Calculated properties

With HSE, we obtain for HoAlO3 (Pnma) (remark: 4f moments left out) a magnetization M of 0.00 μB per atom.
Calculations on Cs3CrO4F (I4/mcm) with r²SCAN yield an energy required to liberate one O2 molecule of 6.31 eV per molecule and a mass of O2 liberated in step 1 per unit mass of starting material of 2.5 %.
Calculations on Li2SrCa2O4 (R3m, No. 160) with r²SCAN yield an E_f of -2.71 eV atom⁻¹.
With GGA-PBE, we obtain for Pt2Ge (Fm-3m) an E_f of -0.36 eV atom⁻¹.
With r²SCAN, we obtain for AuTl3 (Pm-3m, No. 221) a density ρ of 12.64 g/cm3, an energy relative to the most stable decomposition products of 108 meV per atom, a cohesive energy (E_coh) of 2.35 eV atom⁻¹ and a total density of states (TDOS) at E_F of 0.54 per eV per atom.
With DD-r2SCANH with spin-orbit coupling, we obtain for K2PdBrF3 (Amm2, No. 38) a calculated band gap E_g of 4.31 eV.
Experiment gives Na2TiO3 (phase not stated) a density of 3.19 g/cm³. With r²SCAN, we obtain for Na2TiO3 (Cmc21) a density ρ of 2.73 g/cm3, an energy relative to the most stable decomposition products of 34 meV per atom and a cohesive energy (E_coh) of 5.19 eV atom⁻¹.
With r2SCAN+rVV10, we obtain for ordered TiSe0.5S1.5 (P-3m1, No. 164) an E_f of -1.46 eV atom⁻¹.
Calculations on Na4NpO5 (I4/m, No. 87) with r²SCAN yield a magnetization M of 0.00 μB per atom.
With r²SCAN, we obtain for YCo3Ni2 (P6/mmm) a magnetization M of 0.96 μB per atom.
Experiment gives MoO3 (orthorhombic, Pnma) a density of 4.71 g/cm³. Experiment gives MoO3 (rhombic, Pnma) a cohesive energy of 5.5367 eV per atom (0 K). With GGA-PBE, we obtain for MoO3 (Pm-3m) (no spin) a density ρ of 4.30 g/cm3, a cohesive energy (E_coh) of 5.76 eV atom⁻¹ and a total density of states (TDOS) at E_F of 0.17 per eV per atom.
Calculations on Rh6Al7 (R-3m) with GGA-PBE yield a calculated band gap E_g of 0.00 eV.
In experiments on Rb2Ag2GeS4 (C2/c), the volume is 26.06 Å³/atom (296 K, diffraction). With r²SCAN, we obtain for Rb2Ag2GeS4 (C2/c) a cell volume per atom of 26.7 Å3/atom.
With r²SCAN, we obtain for Gd4C2H2Se (R3m, No. 160) (remark: the magnetic order is undecided) a maximum magnetic moment on an individual atom of 6.96 Bohr magnetons, a net magnetization of 1.08 T and an energy change from FM to the most stable non-FM ordering of -1 meV per magnetic atom.
With GW (G₀W₀@r2SCAN), we obtain for HfAuAl (F-43m, No. 216) (start: r²SCAN) a calculated band gap E_g of 0.87 eV.
With r²SCAN, we obtain for MnSnS2 (Pmmn, No. 59) a magnetization M of 0.00 μB per atom.
With r²SCAN, we obtain for Y2InAs (Pmmn, No. 59) a density ρ of 5.77 g/cm3, an energy relative to the most stable decomposition products of 32 meV per atom, a cohesive energy (E_coh) of 4.56 eV atom⁻¹ and a total density of states (TDOS) at E_F of 0.39 per eV per atom.
Experimentally, BaCl2(H2O)2 (P21/c) has a formation enthalpy of -1461.7 kJ/mol (298.15 K). With r²SCAN, we obtain for BaCl2·2H2O (C2/c, No. 15) an E_f of -1.69 eV atom⁻¹.
With r2SCAN+rVV10, we obtain for CsMgFeSe3 (Cmcm) a maximum magnetic moment on an individual atom of 3.51 Bohr magnetons, a net magnetization of 0.00 T and an energy change from FM to the most stable non-FM ordering of -220 meV per magnetic atom.
Calculations on KCuSn3 (I4mm, No. 107) with GGA-PBE yield a cell volume per atom of 27.2 Å3/atom.
With GGA-PBE, we obtain for Ca2TaVO6 (P21/c) a maximum magnetic moment on an individual atom of 1.36 Bohr magnetons, a net magnetization of 0.00 T, an abs(P(E_F)) of 0.0 % and an energy change from FM to the most stable non-FM ordering of -18 meV per magnetic atom.
Calculations on CoAl(BO3)2 (R-3, No. 148) with r²SCAN yield a density ρ of 4.29 g/cm3 and a cohesive energy (E_coh) of 6.19 eV atom⁻¹.
Calculations on Hf2W3Re (P6_3/mmc, No. 194) with r²SCAN yield a calculated band gap E_g of 0.00 eV.
With PBEsol+DMFT at 600 K, paramagnetic, we obtain for O′3-type Na3Co2SbO6 a maximum DMFT instantaneous local moment √⟨m_z²⟩ of 2.91 Bohr magnetons, a largest persistent on-site moment along one axis in the paramagnetic DMFT solution of 2.9 Bohr magnetons and an E_g (DMFT, paramagnetic) of 2.5 eV.